DFT results

Q: What does r2SCAN give for a (10-12) slab of Sm₃CuGeS₇ (P6₃, hexagonal)?
A: The surface energy per unit area is 0.77 J/m².

Q: What does r2SCAN give for Mn3FeRh2As3 (Amm2)?
A: The modulus of elasticity in shear is 54 GPa and the elastic modulus is 142 GPa.

Q: What does Boltzmann equation in r2SCAN give for SrCuScS3 (Cmcm)?
A: The relative coherence contribution to the lattice thermal conductivity at 300 K (r2SCAN) is 7.40 %, the highest-to-lowest directional ratio of lattice thermal conductivity κl at 300 K obtained by solving the BTE with r2SCAN force constants is 2.06, the lattice thermal conductivity along the least conductive direction at 300 K (BTE, r2SCAN) is 1.96 W/mK, the r2SCAN average phonon linewidth-to-frequency ratio at 300 K is 2.6 % and the mean κ_lat at T = 300 K obtained by solving the phonon Boltzmann equation with r2SCAN force constants is 2.72 W/mK.

Q: What does r2SCAN give for TiV₃Zn₂C₂ (P3m1, trigonal)?
A: The total magnetic moment per atom is 0.00 μB/atom.

Task: estimate the r2SCAN result for a (101) slab of chalcopyrite CuInS₂ (I-42d, tetragonal).
Answer: surface energy per unit area 0.53 J/m²

Q: What does HSE06 give for ordered Mg₀.₅Zn₀.₅O (Pmc2₁, orthorhombic)?
A: The mean atomic volume is 11.9 Å³ per atom.

Task: estimate the an index that was given by hand result for ZnAlSbTe (R3m, rhombohedral) (gap: HSE06, wavelength: 365, pitch: 164, height: 292) (remark: with an index that was given by hand).
Answer: metalens zone efficiency at 365 nm 16.9 %, n (film, λ = 365 nm) 4.16 and Im(ñ) of the film at 365 nm 0.41

Measurements on BaY2PdO5 (P4/mbm) find a volume of 13.78 Å³/atom (diffraction).
Task: estimate the r2SCAN result for BaY₂PdO₅ (P4/mbm, tetragonal).
Answer: mean atomic volume 13.9 Å³ per atom

Task: estimate the r2SCAN result for In3Se2S2 (C2/m).
Answer: ρ 5.60 g/cc, decomposition energy (negative if stable) 54 meV/atom, E_coh per atom 3.27 eV atom⁻¹ and density of states at the Fermi level 0.17 per eV per atom

Q: What does an optimally tuned hybrid (PBE-based, with a spin-orbit correction) give for InAlO₃ (P6₃/mmc, hexagonal)?
A: The offset of the lowest direct gap above the band gap, calculated with the optimally tuned hybrid is 0.33 eV.

Task: estimate the Boltzmann equation in the hybrid HSE06 result for Cu₂CoSiO₅ (C2/c, monoclinic) (temperature: 300, grain: 50).
Answer: HSE06 mean relative line width of the phonon modes at 300 K from the Peierls-Boltzmann equation 4.67 % and off-diagonal share of the lattice thermal conductivity at 300 K in an HSE06 BTE calculation 28.37 %

Q: What does r2SCAN, from the Fermi surface give for HfNiAg (I4mm)?
A: The average Drude plasma frequency is 4.20 eV.

Task: estimate the r2SCAN+U result for Bi₂FeGaO₆ (P1, triclinic).
Answer: min ω_opt(Γ) 49 cm-1

Q: What does HSE06 give for Ca₄Bi₂O₉ (P-3c1, trigonal)?
A: The calculated smallest direct gap is 3.25 eV.

Q: What does r2SCAN give for Mn3Pt12Ga (P4/mmm)?
A: The ρ is 17.89 g/cc, the decomposition energy (negative if stable) is 7 meV/atom, the E_coh per atom is 5.54 eV atom⁻¹ and the density of states at the Fermi level is 0.72 per eV per atom.

Experimentally, Sc2O3 (Ia-3) has a thermal conductivity of 18 W/(m K) (295 K).
Q: What does Boltzmann equation in r2SCAN give for Sc₂O₃ (R-3c, rhombohedral)?
A: The fractional contribution of intermode tunnelling to κph at T = 300 K from the phonon Boltzmann equation in r2SCAN is 3.11 %, the highest-to-lowest directional ratio of lattice thermal conductivity κl at 300 K obtained by solving the BTE with r2SCAN force constants is 1.00, the lattice thermal conductivity along the least conductive direction at 300 K (BTE, r2SCAN) is 15.52 W/mK, the average relative linewidth ⟨Γ/ω⟩ at 300 K from the r2SCAN phonon Boltzmann equation is 1.39 % and the lattice thermal conductivity (κxx + κyy + κzz)/3 at 300 K in r2SCAN is 15.52 W/mK.

Task: estimate the G₀W₀@r2SCAN result for CaRh₂O₄ (Pnma, orthorhombic).
Answer: offset of the lowest direct bandgap above the fundamental bandgap in one-shot GW before excitonic corrections 0.02 eV

Q: What does AMSET without the carriers' screening of phonons (r2SCAN's bands fitted to HSE06's, with spin-orbit coupling) give for BaHfN₂ (P4/nmm, tetragonal)?
A: The relative contribution of polar optical phonons to electron scattering in the pure crystal at 600 K is 94 %, the AMSET n-type PF_best/PF_worst at 600 K and the optimal doping for the best axis is 15.0, the AMSET power factor at 600 K and optimal electron doping along the most favourable axis is 7.9 μW/(cm K²), the AMSET n-type conductivity at 600 K for n = 10¹⁹ cm⁻³ is 31 S/cm and the electron drift mobility μ computed using AMSET at a carrier density of 10¹⁹ cm⁻³ and 600 K is 19 cm²/(V s).

Q: What does HSE06 give for Ca₆ZrO₈ (Fm-3m, cubic)?
A: The lattice thermal conductivity along the most conductive direction at 300 K from the Boltzmann transport equation with HSE06 is 6.89 W/mK.

Q: What does r2SCAN give for Sc2Rh3In (P-3m1)?
A: The incompressibility is 160 GPa.

Task: estimate the r2SCAN+rVV10 result for the (001) surface of stannite Cu2ZnSiTe4 (I-42m).
Answer: surface energy per unit area 0.52 J/m²

Task: estimate the isotropic Eliashberg theory in r2SCAN result for Ti₃Si₂ (P4/mbm, tetragonal).
Answer: isotropic Eliashberg Tc 0.0 K

Q: What does r2SCAN, with independent particles give for SmRu₂Si₂ (I4/mmm, tetragonal) (gap: HSE06)?
A: The film thickness required to reach an optical density of 3 at 193 nm is 65 nm, the n (film, λ = 193 nm) is 2.26 and the Im(ñ) of the film at 193 nm is 1.60.

Task: estimate the r2SCAN result for ordered In₁.₇₅Ga₀.₂₅O₃ (C2/c, monoclinic).
Answer: maximum directional lattice thermal conductivity at 300 K from the Boltzmann transport equation with r2SCAN 9.63 W/mK

Task: estimate the r2SCAN result for Cu₂ZnGeTeS₃ (Cm, monoclinic).
Answer: r2SCAN phonon thermal conductivity in the a direction at 300 K from Boltzmann transport theory 7.34 W/mK, component of the lattice thermal conductivity tensor along b at 300 K (DFT-r2SCAN, BTE) 5.88 W/mK, lattice thermal conductivity κL in the c direction at 300 K from the phonon BTE with the r2SCAN functional 6.63 W/mK, κ-weighted median phonon MFP (r2SCAN, BTE, 300 K) 133.6 nm, r2SCAN-BTE orientationally averaged lattice thermal conductivity at 300 K in the isotopically pure limit 6.62 W/mK and relative weight of four-phonon processes in the scattering of heat-conducting phonons at 300 K (r2SCAN Boltzmann transport) 12.5 %

Task: estimate the HSE06 result for W₃As₂O₁₂ (P2₁/c, monoclinic) (remark: without LO-TO splitting).
Answer: maximum zone-center phonon frequency (no LO-TO splitting) 1056 cm-1

Q: What does HSE06 give for CuCdAlTe₃ (C222₁, orthorhombic) (temperature: 300)?
A: The lattice thermal conductivity along the most conductive direction at 300 K from the Boltzmann transport equation with HSE06 is 4.66 W/mK, the direction-averaged LTC in the isotopically pure limit at 300 K (phonon BTE at the HSE06 level) is 4.33 W/mK, the 4ph share of the total scattering rate of heat-carrying phonons at 300 K (HSE06 phonon BTE) is 15.3 %, the HSE06 BTE mean free path Λ50 at 50% thermal conductivity accumulation at 300 K is 135.2 nm, the HSE06 lattice thermal conductivity in the a direction at 300 K from the phonon BTE is 3.86 W/mK and the lattice thermal conductivity κb at 300 K from HSE06 BTE calculations is 4.32 W/mK.

Q: What does r2SCANh give for Mg3Fe3(PO4)4 (P1)?
A: The heat of formation is -2.50 eV atom⁻¹.

Task: estimate the r2SCAN+U result for the (22-1) surface of NaCrGe2O6 (C2/c) (remark: perhaps lowered by a distortion).
Answer: surface energy per unit area 1.16 J/m²

Task: estimate the r2SCAN result for Y2TiNi3 (R-3m).
Answer: heat of formation -0.28 eV atom⁻¹

Q: What does perturbation theory (r2SCAN) give for AgInTeSe (I2₁2₁2₁, orthorhombic) (temperature: 300, bands: hse06, carriers: electrons, doping: 19)?
A: The ε∞ used in AMSET is 9.1.

Task: estimate the HSE06 result for MgCd2Te3 (Imm2).
Answer: calculated smallest direct gap 2.07 eV, calculated band gap including spin-orbit coupling 1.77 eV, ρ 5.02 g/cc and decomposition energy (negative if stable) 3 meV/atom